First-principles data

With PET-OMat-S (machine-learned potential), we obtain for monoclinic CaHfNi4Si4 (space group C2/m, no. 12) (remark: without LO-TO splitting) a highest phonon wavenumber at q = 0 (without LO–TO splitting) of 444 cm-1.
Calculations on tetragonal HfSiSe4 (space group P-4m2, no. 115) with SevenNet-0 (machine-learned potential) (remark: without LO-TO splitting) yield a highest phonon wavenumber at q = 0 (without LO–TO splitting) of 283 cm-1.
Calculations on rocksalt LaSb (space group Fm-3m, no. 225) with DFT (PBEsol) (remark: without LO-TO splitting) yield a highest phonon wavenumber at q = 0 (without LO–TO splitting) of 132 cm-1.
With PET-OMat-S (machine-learned potential), we obtain for AgCuCl2 (space group P3m1) (+1.2% biaxial strain in the (0001) plane) (remark: without LO-TO splitting) a highest phonon wavenumber at q = 0 (without LO–TO splitting) of 229 cm-1.
With GFN1-xTB (tight binding), we obtain for SiGe (space group Imm2) (-2.25% biaxial strain in the (100) plane, other dimensions held) (remark: without LO-TO splitting) a highest phonon wavenumber at q = 0 (without LO–TO splitting) of 451 cm-1. As measured, Si0.5Ge0.5 (diamond-type random alloy, Fd-3m) has a highest zone-centre phonon of 490 cm⁻¹ (film, 300 K, Raman scattering).
With SevenNet-0 (machine-learned potential), we obtain for orthorhombic Al4P2AsSb (space group Pmm2, no. 25) (uniaxially strained by +1.5% along [001]) (remark: without LO-TO splitting) a highest phonon wavenumber at q = 0 (without LO–TO splitting) of 383 cm-1.
With PET-OMat-S (machine-learned potential), we obtain for tetragonal Cu2Co2AsSb (space group P4mm, no. 99) (remark: without LO-TO splitting) a highest phonon wavenumber at q = 0 (without LO–TO splitting) of 257 cm-1.
With rigid-ion Morse (force field), we obtain for ZrGeSi2O8 (space group P3) (remark: without LO-TO splitting) a highest phonon wavenumber at q = 0 (without LO–TO splitting) of 1077 cm-1.
With MACE-MPA-0 (machine-learned potential), we obtain for MnFePtNi5 (space group Pmmm) (remark: without LO-TO splitting) a highest phonon wavenumber at q = 0 (without LO–TO splitting) of 277 cm-1.
Calculations on Cd4SSeTe2 (space group Pmm2) with DFT (PBE) (remark: without LO-TO splitting) yield a highest phonon wavenumber at q = 0 (without LO–TO splitting) of 176 cm-1.
With PBE+D3, we obtain for Ba2Ag2PBi (space group P-6m2) (remark: without LO-TO splitting) a highest phonon wavenumber at q = 0 (without LO–TO splitting) of 159 cm-1.
With PET-OMAD-S+D3(BJ) (machine-learned potential), we obtain for CdZnSe2 (space group R3m) (+2% biaxial strain in the (0001) plane) (remark: without LO-TO splitting) a highest phonon wavenumber at q = 0 (without LO–TO splitting) of 218 cm-1.